{"compound": "CuGaBr₄", "space_group": "C2/m, monoclinic", "method": "SCAN", "calculated min. direct gap [eV]": 0.603}
{"compound": "ordered Mg₀.₃₇₅Zn₀.₆₂₅O", "space_group": "Pm, monoclinic", "system": "Pm order with 54% unlike pairs", "method": "HSE06@PBE", "calculated min. direct gap [eV]": 3.466}
{"compound": "LiLaTi₂O₆", "space_group": "I4̄2m, tetragonal", "method": "HSE06", "calculated min. direct gap [eV]": 3.520}
{"compound": "ordered Mg₀.₂₅Zn₀.₇₅O", "space_group": "Amm2, orthorhombic", "system": "-1.6% uniaxial strain along [010]", "method": "r2SCAN", "calculated min. direct gap [eV]": 1.677, "lab value": "Mg0.25Zn0.75O (alloy, P63mc): band gap = 3.83 eV (film, optical absorption)"}
{"compound": "Bi₂S₃", "space_group": "R3̄m, rhombohedral", "method": "r²SCAN+D3(BJ)", "calculated min. direct gap [eV]": 0.798, "lab value": "Bi2S3 (Pnma): smallest direct gap = 1.7 eV (electrodeposited film)"}
{"compound": "Ag2ZnSnS4", "space_group": "I-42m", "system": "-0.75% biaxial strain in the (110) plane", "method": "optB88-vdW", "remark": "doubtful: the gap is so narrow that the bands may be crossed or inverted", "calculated min. direct gap [eV]": 0.115}
{"compound": "HfO2", "space_group": "Pca21", "system": "+1.6% uniaxial strain along [010]", "method": "PBEsol", "calculated min. direct gap [eV]": 4.605, "lab value": "unstrained HfO2 (monoclinic, P21/c): smallest direct gap = 5.61 eV (powder, 300 K, diffuse reflectance)"}
{"compound": "K₂SiO₃", "space_group": "C2/c, monoclinic", "system": "on the lattice of K2CO3", "method": "mBJ", "calculated min. direct gap [eV]": 5.425}
{"compound": "cristobalite-like BPO₄", "system": "+2.25% biaxial strain in the (001) plane", "method": "HSE06@PBE", "calculated min. direct gap [eV]": 9.561}
{"compound": "InGaO₃", "space_group": "R3̄, rhombohedral", "system": "+3.38% shear strain between [1-100] and [11-20]", "method": "r2SCAN", "calculated min. direct gap [eV]": 2.204, "lab value": "unstrained InGaO3 (β-Ga2O3 type, C2/m): band gap = 3.3 eV (approximate)"}
{"compound": "PbCd₅S₃Se₃", "space_group": "Cm, monoclinic", "system": "+2.25% shear strain between [100] and [010]", "method": "optB88-vdW", "calculated min. direct gap [eV]": 1.154}
{"compound": "ordered ScIn₀.₅Ga₀.₅O₃", "space_group": "P3̄m1, trigonal", "system": "-0.75% uniaxial strain along [0001]", "method": "r²SCANh", "calculated min. direct gap [eV]": 3.329}
{"compound": "ordered WS₁.₇₅Se₀.₂₅", "space_group": "P3m1, trigonal", "system": "-3% uniaxial strain along [11-20]", "method": "rev-vdW-DF2", "calculated min. direct gap [eV]": 1.528}
{"compound": "CaCdAsI", "space_group": "Pmm2, orthorhombic", "system": "+1% uniaxial strain along [001]", "method": "HSE06@PBE", "calculated min. direct gap [eV]": 2.036}
{"compound": "AlBN2", "space_group": "P-6m2", "system": "at 2 GPa", "method": "HSE06@PBE", "calculated min. direct gap [eV]": 3.623}
{"compound": "Li₂GeWO₆", "space_group": "P4/m, tetragonal", "method": "r²SCAN+rVV10", "calculated min. direct gap [eV]": 2.885}
{"compound": "ordered In₀.₂₅Ga₀.₅Al₀.₂₅Te", "space_group": "P3m1, trigonal", "method": "PBE+D3(BJ)", "calculated min. direct gap [eV]": 0.608}
{"compound": "InAl₂As₂Sb", "space_group": "P3m1, trigonal", "method": "HSEsol", "calculated min. direct gap [eV]": 1.018}
{"compound": "ZnCl2", "space_group": "R-3m", "system": "at 1.5 GPa", "method": "HSE06@PBE", "calculated min. direct gap [eV]": 5.781}
{"compound": "Ta₂O₅", "space_group": "C2/m, monoclinic", "method": "HSE06@PBE", "calculated min. direct gap [eV]": 4.568, "lab value": "Ta2O5 (Amm2): band gap = 4.0 eV (powder, diffuse reflectance)"}
{"compound": "BaCdMgTeO₆", "space_group": "F4̄3m, cubic", "method": "PBE", "calculated min. direct gap [eV]": 0.165}
{"compound": "YAl₂GaN₄", "space_group": "Cmmm, orthorhombic", "method": "PBE0", "calculated min. direct gap [eV]": 3.901}
{"compound": "ordered Ge₀.₂₅Si₀.₇₅O₂", "space_group": "C2/m, monoclinic", "system": "-0.5% biaxial strain in the (100) plane", "method": "HSE06@PBE", "calculated min. direct gap [eV]": 5.649}
{"compound": "BeCd2HgTe4", "space_group": "Pm", "method": "PBE0@PBE", "calculated min. direct gap [eV]": 1.966}